First-principles data

Compound	Symmetry	Method	Mean atomic volume [Å³ per atom]	measured
tetragonal MgTiNi2Sb2	I-42d, no. 122	GGA-PBE	18	-
cubic Ba2VCl6	Fm-3m, no. 225	GGA-PBE	26	-
Mn2Ni4InSn	P4mm	r²SCAN	14	-
monoclinic K2GeO2S	C2/m, no. 12	r²SCAN	22	-
tetragonal PaCl4	I4_1/amd, no. 141	r²SCAN+rVV10	26	volume 26.25 Å³/atom (diffraction)
orthorhombic NaVTeO6	Imma, no. 74	r²SCAN	14	-
monoclinic ordered Na0.4Li0.6N3	C2/m, no. 12	r²SCAN	12	-
monoclinic GeBr2Cl	C2/m, no. 12	r²SCAN+D4	34	-
monoclinic RbBi2F7	C2, no. 5	r²SCAN+rVV10	17	-
monoclinic RbVWCl6	Cm, no. 8	r²SCAN+U+rVV10	29	-
La2OF4	Cc	r²SCAN	14	-
Gd2Os3Ir	P63/mmc	r²SCAN	18	-
orthorhombic Lu4Y2MgNi2	Immm, no. 71	r²SCAN	24	-
Li3YO3	Pm-3m	r²SCAN	12	-
monoclinic OH2BrCl3	Cm, no. 8	optB86b-vdW	20	-
orthorhombic BiMg2O2(PO4)	Cmcm, no. 63	r²SCAN	12	BiMg2O2(PO4) (Pnma): volume 12.25 Å³/atom (diffraction)
rhombohedral LaAu5Sb2	R3, no. 146	r²SCAN	23	-
orthorhombic Li3Ni2Sc3O8	F222, no. 22	r²SCAN+U	10	-
spinel LiV2O4	-	r²SCAN+U	10	volume 10.00 Å³/atom (295 K, diffraction)
hexagonal CoScTe	P6_3mc, no. 186	r²SCAN	18	-
trigonal Hg3Ni2Te2Cl6	P-3m1, no. 164	r²SCAN	28	-
Li2NpTe2	I4/mmm	GGA-PBE	24	-
cubic KCrO2	Fd-3m, no. 227	r²SCAN+U	12	KCrO2 (R-3m): volume 11.97 Å³/atom (diffraction)
monoclinic Cd3Mn2O5	C2/m, no. 12	r²SCAN+U	12	-